[revPBE] CaC2-type barium peroxide: lattice constant a = 3.866 Å, lattice constant c = 7.070 Å; vs experiment: a = 3.816, c = 6.851 Å (C11, tetragonal)
[rVV10, Reuss's bound, as under hydrostatic pressure] baddeleyite (zirconia): bulk modulus = 173 GPa; vs experiment: bulk modulus 210 GPa (ZrO2 type, 7-coordinated)
[rVV10] rock-salt tin telluride: lattice constant a = 6.472 Å; vs experiment: a = 6.303 Å (rock salt, 300 K)
[r2SCAN+D4] C15b ZrNi₅: lattice constant a = 6.631 Å; vs experiment: a = 6.71 Å (powder X-ray diffraction)
[HSE06+D3] barium magnesium niobate in No. 164: calculated least direct gap = 4.63 eV
[DFT-HSE06] Cs2Cd3Te4 in Ibam, on the r2SCAN+rVV10 structure: calculated least direct gap = 2.49 eV; vs experiment: band gap 2.45 eV (direct)
[r2SCAN+D4, with HSE06's ε∞] Y211 in No. 62: static permittivity = 17.3; vs experiment: static permittivity 8.3 (ceramic, microwave frequency, cold isostatically pressed)
[revPBE] europium orthovanadate in No. 141: spin moment of Eu = 6.05 μB
[vdW-DF3-opt2] orthorhombic LaInO3 in Pnma: energy of formation = -2.71 eV/atom
[r2SCAN+rVV10] GdRh₂Si₂ in No. 139 (remark: in its own antiferromagnetic order): net moment = 0.00 μB/atom
[PBE+D3] cesium bismuth telluride in No. 12: energy of formation = -0.36 eV/atom
[r2SCAN with independent particles and HSE06's gap, where absorption reaches 1 per μm] HoNiSb in F-43m, on the r2SCAN structure (remark: by direct transitions alone, 1.11 eV above the indirect gap; 4f levels left out): calculated optical gap = 1.54 eV; vs experiment: band gap 0.15 eV (thermal activation gap)
[DFT-HSE06] orthorhombic lithium gallium selenide: energy of formation = -1.04 eV/atom
[an optimally tuned hybrid with spin-orbit coupling] ferroelectric tin thiohypodiphosphate, structure from r2SCAN relaxation: calculated band gap = 3.08 eV
[vdW-DF3-opt2] rhenium tetraboride in No. 194: lattice constant a = 2.926 Å, lattice constant c = 10.819 Å; vs experiment: a = 2.93, c = 10.815 Å (hexagonal, puckered boron layers linked by B2 dumbbells, 300 K, synchrotron powder XRD)
[B3LYP] chalcopyrite cadmium tin arsenide in No. 122: volume = 29.9 Å³/atom
[PET-OMATPES (a learned potential that was trained on r2SCAN), at its own relaxed structure and not DFT's] aluminum arsenide: energy of formation = -0.62 eV/atom; vs experiment: formation enthalpy -116.3 kJ/mol, or -0.6027 eV/atom (zincblende, 300 K)
[DFT-r2SCAN] β-gallium oxide in No. 12: bulk modulus = 183 GPa; vs experiment: bulk modulus 202 GPa (β)
[optB86b-vdW] B1 zirconium carbide: bulk modulus = 230 GPa; vs experiment: bulk modulus 223 GPa (cubic, polycrystal, 293 K)
[AM05] Cu3SbSe4 in I-42m: elastic constant C33 = 83.6 GPa, elastic constant C44 = 30.8 GPa, elastic constant C66 = 28.6 GPa
[LAK] rutile manganese(II) fluoride (remark: in its own antiferromagnetic order): net moment = 0.00 μB/atom
[revPBE+D3] BiCu₃O₂(SeO₃)₂Cl francisite: energy of formation = -0.69 eV/atom
[rVV10] calcium metagermanate perovskite in No. 62: volume = 10.9 Å³/atom; vs experiment: volume 10.32 Å³/atom (diffraction)
[LAK] CsCuS6 in P-1: energy of formation = -0.43 eV/atom
[vdW-DF2] orpiment (As2S3) in P21/c: volume = 27.7 Å³/atom; vs experiment: volume 23.38 Å³/atom (diffraction)
[G₀W₀@HSE06] orthorhombic silicon phosphide in No. 36, cell and ions relaxed in r2SCAN+rVV10: calculated least direct gap = 2.39 eV; vs experiment: band gap 1.71 eV
[revPBE] A15 V3Ge in Pm-3n: isotropic shear modulus = 48.5 GPa, isotropic Young's modulus = 133 GPa, isotropic Poisson's ratio = 0.374, elastic constant C11 = 242 GPa, elastic constant C12 = 144 GPa, elastic constant C13 = 144 GPa; vs experiment: C11 297 GPa, C12 108.2 GPa (A15, single crystal, 298 K)
[PBE0] orthorhombic aluminum tungstate: volume = 15.6 Å³/atom
[vdW-DF3-opt2] barium chromate in No. 62: volume = 15.2 Å³/atom; vs experiment: volume 15.38 Å³/atom (diffraction)
[OFR2] Ag7PbP3S12 in P21/c: lattice constant a = 10.770 Å, lattice constant b = 9.769 Å, lattice constant c = 21.160 Å, cell angle β = 119.02 degrees
[HSEsol] CoPS3 in C2/m: spin moment of Co = 2.56 μB; vs experiment: ordered moment 3.4 μB (monoclinic layered van der Waals, for Co, neutron diffraction)
[r2SCAN+U with independent particles and HSE06's gap, where absorption reaches 1 per μm] perovskite RbMnF3 in Pm-3m, on the r2SCAN+U structure (remark: by direct transitions alone, 1.35 eV above the indirect gap): calculated optical gap = 6.84 eV